DFT results

* CaZrO₃ (space group #156): SevenNet-l3i5+D3(BJ) (machine-learned potential) V/N 13 A^3/atom [lab value: CaZrO3 (Pm-3m): volume 12.99 Å³/atom (diffraction)]
* ordered Cd₀.₅Zn₀.₅Se₀.₇₅Te₀.₂₅ (space group #8), ε_biax = -4.5% in the (001) plane, all other strains zero: PBEsol computed energy gap 0.4 eV
* AlB2-type LuB₂, (0001) in-plane biaxial strain of -0.5%: PBEsol V/N 11 A^3/atom [lab value: unstrained LuB2 (P6/mmm): volume 11.26 Å³/atom (diffraction)]
* Ge₃As₄ (space group #176): PBE+D3(BJ) (remark: doubtful: it includes the strain energy of another functional's geometry) formation enthalpy 0.3 eV per atom